Calculated properties

optB88-vdW run on tetragonal HfZrC2 (space group P4/mmm, tetragonal) finished: volume per atom = 13 Å³ per atom
PBEsol run on NiRh3Al4 (space group Im-3m) finished: volume per atom = 13 Å³ per atom
PET-MAD-S 1.6 (machine-learned potential) run on tetragonal TiWN (space group P4/nmm, tetragonal) finished: volume per atom = 12 Å³ per atom
PBEsol run on In2SbP (space group P-4m2) finished: volume per atom = 30 Å³ per atom
PET-MAD-S 1.6 (machine-learned potential) run on cubic Re (space group Fm-3m, cubic) finished: volume per atom = 15 Å³ per atom [measured: Re (P63/mmc): volume 14.71 Å³/atom (diffraction)]
PBEsol run on antifluorite Rb2Se, at 2 GPa finished: volume per atom = 38 Å³ per atom [measured: Rb2Se (Fm-3m) at ambient pressure: volume 42.97 Å³/atom (diffraction)]
PBEsol run on tetragonal TaP (space group I4_1md, tetragonal), at 8 GPa finished: volume per atom = 15 Å³ per atom
LDA run on InBPSb (space group P3m1) finished: volume per atom = 21 Å³ per atom
PET-OMAD-S (machine-learned potential) run on AgGaTe2 (space group I-42d) finished: volume per atom = 30 Å³ per atom [measured: volume 29.51 Å³/atom (diffraction)]
LDA run on tetragonal SrAg2Si2 (space group I4/mmm, tetragonal) finished: volume per atom = 19 Å³ per atom [measured: volume 20.11 Å³/atom (diffraction)]
LAK run on tetragonal HfSiC2 (space group P-4m2, tetragonal) finished: volume per atom = 13 Å³ per atom
r²SCAN run on B1 ZrN finished: volume per atom = 12 Å³ per atom [measured: volume 11.99 Å³/atom (diffraction)]
WC run on tetragonal ZrInN2 (space group P4/nmm, tetragonal), 2 + 2 superlattice finished: volume per atom = 12 Å³ per atom
PBEsol run on vacancy-ordered double perovskite Rb2WCl6 (space group Fm-3m) finished: volume per atom = 26 Å³ per atom [measured: volume 27.42 Å³/atom (293 K, diffraction)]
PBEsol run on zinc-blende ZnSe (space group F-43m), +2% biaxial strain in the (110) plane finished: volume per atom = 23 Å³ per atom [measured: unstrained ZnSe (F-43m): volume 22.55 Å³/atom (diffraction)]
PET-OMat-S (machine-learned potential) run on AuAg2Pd (space group P-6m2) finished: volume per atom = 17 Å³ per atom
PBE run on ScAl2N3 (space group I-4m2) finished: volume per atom = 12 Å³ per atom
LDA run on ZrNbC2 (space group P4/mmm) finished: volume per atom = 12 Å³ per atom
LDA run on WMo3 (space group P2/m) finished: volume per atom = 15 Å³ per atom
r²SCAN run on L12 TaCo3 (space group Pm-3m, cubic) finished: volume per atom = 12 Å³ per atom [measured: volume 12.36 Å³/atom (diffraction)]
PET-MAD-S 1.6 (machine-learned potential) run on wurtzite ZnO, +3.6% biaxial strain in the (0001) plane finished: volume per atom = 12 Å³ per atom [measured: unstrained ZnO (P63mc): volume 11.90 Å³/atom (293 K, diffraction)]
r²SCAN run on trigonal AgTiS2 (space group P-3m1, trigonal) finished: volume per atom = 18 Å³ per atom
r²SCAN+D4 run on B1 BaSe, -0.5% biaxial strain in the (001) plane finished: volume per atom = 36 Å³ per atom [measured: unstrained BaSe (Fm-3m): volume 35.94 Å³/atom (diffraction)]
LDA run on 1T-LiTiS2 (space group P-3m1, trigonal) finished: volume per atom = 15 Å³ per atom [measured: volume 16.03 Å³/atom (diffraction)]